First-principles data

[r2SCAN] Ga5InP6 (P3m1): atomic volume = 21 Å³ per atom
[r2SCAN] MgSSe2Zn2 (Imm2): low-frequency dielectric constant = 8
[HSE06] LuO4Sb (P2/c): calculated minimum vertical band gap = 4.234 eV
[PBEsol] VAu (P4/nmm), at 4 GPa: magnetic moment = 0.2 Bohr magnetons per atom
[vdW-DF3-opt2] CGe2Pb7 (R3m): density of states within about 0.2 eV of the Fermi energy = 0.272 states/eV per atom
[HISS] Al2Mo (Pmmn), with the lattice vectors of TiAl2: calculated bandgap energy = 0.0 eV [experimental value: unstrained Al2Mo (phase not stated): band gap 0 eV (metallic, no gap)]
[PBEsol] zincblende GeSi, +0.75% [110] uniaxial strain: atomic volume = 21 Å³ per atom
[LDA] CN5Zr6 (P-3m1), with the lattice vectors of Ti6CN5: calculated bandgap energy = 0.0 eV
[PBEsol+SOC] Fe3Ti2Y (P4/mmm): calculated bandgap energy = 0.0 eV
[HSE06] chalcopyrite BCuS2: calculated bandgap energy = 2.8 eV [experimental value: band gap 3.61 eV (powder, UV-Vis diffuse reflectance)]
[PET-OMat-S (machine-learned potential)] AgCuScY (F-43m): Hill shear modulus = 20.78 GPa, Young's modulus E in the Hill approximation = 56.88 GPa, C11 = 94.10 GPa, C12 = 61.28 GPa, C44 = 24.33 GPa, ν_VRH = 0.369
[PBEsol] Al3As2Sb (P3m1), +1% biaxial strain in the (0001) plane: lowest q = 0 optical phonon frequency ν_opt (minus sign if imaginary) = 51.13 cm-1, mean κ_lat (T = 300 K) = 33.20 W/mK, phonon thermal conductivity κph in the plane normal to c at 300 K = 37.79 W/mK, κph ∥ c at 300 K = 24.02 W/mK, isotopically pure lattice thermal conductivity κ_pure at 300 K, averaged over x, y and z = 33.57 W/mK